r2SCAN gives La2O3 (P-4m2) a Hill-averaged shear modulus GH of 37.99 GPa, a modulus of elasticity (Hill average) of 100.6 GPa, an elastic stiffness c11 of 165.3 GPa, an elastic stiffness c12 of 75.58 GPa and an elastic stiffness c13 of 54.42 GPa.

GFN1-xTB (tight binding) gives Al3P2As (P3m1) a Hill-averaged shear modulus GH of 34.43 GPa, a modulus of elasticity (Hill average) of 88.65 GPa, an elastic stiffness c11 of 123.4 GPa, an elastic stiffness c12 of 46.51 GPa, an elastic stiffness c13 of 38.39 GPa and an elastic stiffness c33 of 131.3 GPa.

MACE-MPA-0 (machine-learned potential) gives Ba3ZrPb2O9 (P4/mmm) a Hill-averaged shear modulus GH of 61.49 GPa, a modulus of elasticity (Hill average) of 156.1 GPa, an elastic stiffness c11 of 212.1 GPa, an elastic stiffness c12 of 62.38 GPa, an elastic stiffness c13 of 63.09 GPa and an elastic stiffness c33 of 215.1 GPa.

GFN1-xTB (tight binding) predicts that diamond-cubic Ge (Fd-3m) has a Hill-averaged shear modulus GH of 33.81 GPa, a modulus of elasticity (Hill average) of 87.26 GPa, an elastic stiffness c11 of 105.1 GPa, an elastic stiffness c12 of 51.61 GPa, an elastic stiffness c44 of 39.55 GPa and a polycrystalline Poisson's ratio ν (Hill average) of 0.291. Experimentally, it has a shear modulus of 55.3 GPa, a Young's modulus of 131.1 GPa (298 K), a C11 of 128.8 GPa (300 K), a C12 of 48.3 GPa (single crystal, 298 K, adiabatic), a C44 of 67.7 GPa (diamond, single crystal, 300 K) and a Poisson's ratio of 0.278 (diamond cubic, 125 to 375 K).

GFN1-xTB (tight binding) predicts that Al3PAs2 (C222_1) has a Hill-averaged shear modulus GH of 31.77 GPa, a modulus of elasticity (Hill average) of 82.51 GPa, a highest zone-center phonon frequency of the computed cell of 408.0 1/cm and an energy difference ΔE with respect to the I-4m2 ordered configuration of -4.186 meV atom⁻¹.

MACE-MPA-0 (machine-learned potential) gives γ-Sn3N4 a Hill-averaged shear modulus GH of 78.67 GPa, a modulus of elasticity (Hill average) of 203.3 GPa, an elastic stiffness c11 of 235.1 GPa, an elastic stiffness c12 of 126.8 GPa, an elastic stiffness c44 of 101.0 GPa and a polycrystalline Poisson's ratio ν (Hill average) of 0.292. Experimentally, it has a shear modulus of 64 GPa (γ, spinel, nanoindentation).

MACE-MPA-0 (machine-learned potential) predicts that CsSc2P2 (I4/mmm) (remark: doubtful: it relaxed to a cell whose proportions differ from the given one's by over 8%) has a Hill-averaged shear modulus GH of 12.99 GPa, a modulus of elasticity (Hill average) of 33.85 GPa, an elastic stiffness c11 of 53.92 GPa, an elastic stiffness c12 of 29.96 GPa, an elastic stiffness c13 of 15.11 GPa and an elastic stiffness c33 of 38.71 GPa.

PBEsol predicts that Sc3Y2N5 (R-3m) has a Hill-averaged shear modulus GH of 141.2 GPa, a modulus of elasticity (Hill average) of 340.1 GPa, an elastic stiffness c11 of 374.7 GPa, an elastic stiffness c12 of 99.07 GPa, an elastic stiffness c13 of 96.04 GPa and an elastic stiffness c33 of 390.2 GPa.

PET-OMat-S (machine-learned potential) gives PbSnS3 (R3m) a Hill-averaged shear modulus GH of 8.84 GPa, a modulus of elasticity (Hill average) of 22.07 GPa, an elastic stiffness c11 of 71.04 GPa, an elastic stiffness c12 of 17.65 GPa, an elastic stiffness c13 of 9.05 GPa and an elastic stiffness c33 of 5.32 GPa.

r2SCAN gives cinnabar (HgS) a Hill-averaged shear modulus GH of 11.23 GPa, a modulus of elasticity (Hill average) of 27.79 GPa, an elastic stiffness c11 of 29.28 GPa, an elastic stiffness c12 of 7.57 GPa and an elastic stiffness c13 of 11.65 GPa. As measured, it has a C11 of 35.36 GPa (cinnabar, single crystal), a C12 of 7.02 GPa (cinnabar, single crystal) and a C13 of 8.66 GPa (cinnabar, single crystal).

PET-OMat-S+D3(BJ) (machine-learned potential) predicts that Mg3HgS3Se (Pm) has a Hill-averaged shear modulus GH of 15.95 GPa, a modulus of elasticity (Hill average) of 43.65 GPa, a polycrystalline Poisson's ratio ν (Hill average) of 0.369, a polycrystalline P-wave velocity of 4.437 km s⁻¹, a transverse sound velocity vt of the polycrystalline aggregate of 2.024 km s⁻¹ and a Debye characteristic temperature from elastic data of 235.7 K.

PET-MAD-S 1.6 (machine-learned potential) gives CsCl-type TlCl a Hill-averaged shear modulus GH of 10.81 GPa, a modulus of elasticity (Hill average) of 28.42 GPa, an elastic stiffness c11 of 45.64 GPa, an elastic stiffness c12 of 15.58 GPa, an elastic stiffness c44 of 8.64 GPa and a polycrystalline Poisson's ratio ν (Hill average) of 0.315. In experiments on it, the shear modulus is 9.2 GPa, the Young's modulus is 24 GPa, the C11 is 40.3 GPa (cubic, single crystal, 298 K), the C12 is 15.5 GPa (cubic, single crystal, 298 K), the C44 is 7.6 GPa (single crystal) and the Poisson's ratio is 0.33.

PBEsol predicts that Ba2ZrSnO6 (P4/mmm) has a Hill-averaged shear modulus GH of 96.80 GPa, a modulus of elasticity (Hill average) of 241.1 GPa, an elastic stiffness c11 of 302.6 GPa, an elastic stiffness c12 of 82.65 GPa and an elastic stiffness c13 of 85.40 GPa.

PET-OMat-S (machine-learned potential) gives TiSi2C3 (P3m1) a Hill-averaged shear modulus GH of 84.61 GPa, a modulus of elasticity (Hill average) of 220.1 GPa, an elastic stiffness c11 of 365.6 GPa, an elastic stiffness c12 of 102.5 GPa, an elastic stiffness c13 of 79.09 GPa and an elastic stiffness c33 of 401.1 GPa.

GFN1-xTB (tight binding) predicts that B3P2As (Cm) has a Hill-averaged shear modulus GH of 134.9 GPa, a modulus of elasticity (Hill average) of 315.4 GPa, a polycrystalline Poisson's ratio ν (Hill average) of 0.169, a calculated Vickers hardness (empirical relation) of 20.37 GPa, a polycrystalline P-wave velocity of 9.447 km s⁻¹ and a transverse sound velocity vt of the polycrystalline aggregate of 5.961 km s⁻¹.

MACE-MPA-0+D3(BJ) (machine-learned potential) gives BiScSTe2 (R3m) a Hill-averaged shear modulus GH of 19.34 GPa, a modulus of elasticity (Hill average) of 49.25 GPa, an elastic stiffness c11 of 69.60 GPa, an elastic stiffness c12 of 20.14 GPa, an elastic stiffness c13 of 23.90 GPa and an elastic stiffness c33 of 52.66 GPa.

r2SCAN predicts that NbMnCoAl intermetallic (F-43m) has a Hill-averaged shear modulus GH of 132.2 GPa, a modulus of elasticity (Hill average) of 329.7 GPa, an elastic stiffness c11 of 392.1 GPa, an elastic stiffness c12 of 129.1 GPa and an elastic stiffness c44 of 132.7 GPa.

PET-OMAD-S (machine-learned potential) gives scandium yttrium nitride (Sc4YN5) (R-3m) a Hill-averaged shear modulus GH of 155.7 GPa, a modulus of elasticity (Hill average) of 368.8 GPa, an elastic stiffness c11 of 401.5 GPa, an elastic stiffness c12 of 93.97 GPa, an elastic stiffness c13 of 88.20 GPa and an elastic stiffness c33 of 408.1 GPa.

GFN1-xTB (tight binding) predicts that hexagonal diamond Si (P6_3/mmc) has a Hill-averaged shear modulus GH of 44.82 GPa, a modulus of elasticity (Hill average) of 113.9 GPa, a ΔE vs. the cubic diamond phase of 17.63 meV atom⁻¹, a polycrystalline Poisson's ratio ν (Hill average) of 0.271 and a calculated Vickers hardness (empirical relation) of 6.768 GPa. Measurements on Si (Fd-3m) find a shear modulus of 65 GPa, a Young's modulus of 160 GPa (roughly) and a Vickers hardness of 11.7 GPa (175 g load). Measurements on Si (amorphous) find a Poisson's ratio of 0.22 (298 K).

PET-OMAD-S (machine-learned potential) gives vanadium platinum silicide (VPt2Si3) (Pmc2_1) a Hill-averaged shear modulus GH of 92.34 GPa, a modulus of elasticity (Hill average) of 237.6 GPa, a polycrystalline Poisson's ratio ν (Hill average) of 0.286, a polycrystalline P-wave velocity of 5.466 km s⁻¹, a transverse sound velocity vt of the polycrystalline aggregate of 2.991 km s⁻¹ and a Debye characteristic temperature from elastic data of 411.1 K.

r2SCAN gives MoSn2 intermetallic (P6_222) (constrained to the MoPb2 lattice) a Hill-averaged shear modulus GH of 44.94 GPa, a modulus of elasticity (Hill average) of 110.1 GPa, an elastic stiffness c11 of 102.9 GPa, an elastic stiffness c12 of 28.69 GPa and an elastic stiffness c13 of 47.42 GPa.

PET-MAD-S 1.6 (machine-learned potential) predicts that beta-Ca has a Hill-averaged shear modulus GH of 8.33 GPa, a modulus of elasticity (Hill average) of 21.85 GPa, an elastic stiffness c11 of 22.06 GPa, an elastic stiffness c12 of 17.94 GPa, an elastic stiffness c44 of 19.01 GPa and a polycrystalline Poisson's ratio ν (Hill average) of 0.311. Experiment gives Ca (Fm-3m) a shear modulus of 8 GPa. Experiment gives Ca (fcc, Fm-3m) a Young's modulus of 21 GPa and a Poisson's ratio of 0.31 (polycrystal, derived from measured elastic moduli).

PET-OMat-S (machine-learned potential) gives manganese silicide (Mn3Si) (Pm-3m) a Hill-averaged shear modulus GH of 68.29 GPa, a modulus of elasticity (Hill average) of 168.6 GPa, an elastic stiffness c11 of 138.8 GPa, an elastic stiffness c12 of 89.50 GPa, an elastic stiffness c44 of 131.0 GPa and a polycrystalline Poisson's ratio ν (Hill average) of 0.235.

PET-OMat-S (machine-learned potential) gives PdCu2AuSn2 intermetallic (I4mm) a Hill-averaged shear modulus GH of 24.23 GPa, a modulus of elasticity (Hill average) of 66.91 GPa, an elastic stiffness c11 of 117.9 GPa, an elastic stiffness c12 of 78.27 GPa, an elastic stiffness c13 of 79.98 GPa and an elastic stiffness c33 of 127.9 GPa.